First-principles data

[mBEEF] Zn₆S₂TeSe₃ (space group P1, triclinic): theoretical Eg^dir = 2.082 eV
[RS-DDH] AlP (space group P42/mnm), +1.5% biaxial strain in the (100) plane, other dimensions held: theoretical Eg^dir = 2.490 eV; vs expt.: unstrained AlP (cubic, F-43m): smallest direct gap = 3.6 eV (4.2 K, at Γ point)
[DFT (r2SCAN)] CaCdPH (space group R3̄m, rhombohedral), same cell size and shape as CaZnPH: theoretical Eg^dir = 2.305 eV
[DFT (r2SCAN)] SrNa₂SiTe₄ (space group I4̄2m, tetragonal): theoretical Eg^dir = 1.415 eV
[hybrid DFT (HSE06)] Rb₄ZnP₂ (space group R3̄m, rhombohedral): theoretical Eg^dir = 1.521 eV, harmonic mean of the directional hole effective masses = 1.942 m0, modulus of rigidity (Hill average) = 7.32 GPa, Hill-averaged Young's modulus = 19.00 GPa, c11 = 27.63 GPa, c12 = 10.11 GPa
[DFT (PBEsol)] SrCaAgAs (space group F4̄3m, cubic) (remark: doubtful: the gap is so narrow that the bands may be crossed or inverted): theoretical Eg^dir = 0.161 eV
[B1WC] CsInBr2 (space group R-3m): theoretical Eg^dir = 3.700 eV
[evGW0@r²SCAN] InGaN₂ (space group I4̄2d, tetragonal): theoretical Eg^dir = 1.207 eV; vs expt.: In0.5Ga0.5N (alloy, wurtzite, P63mc): band gap = 1.75 eV (film, 295 K, optical absorption)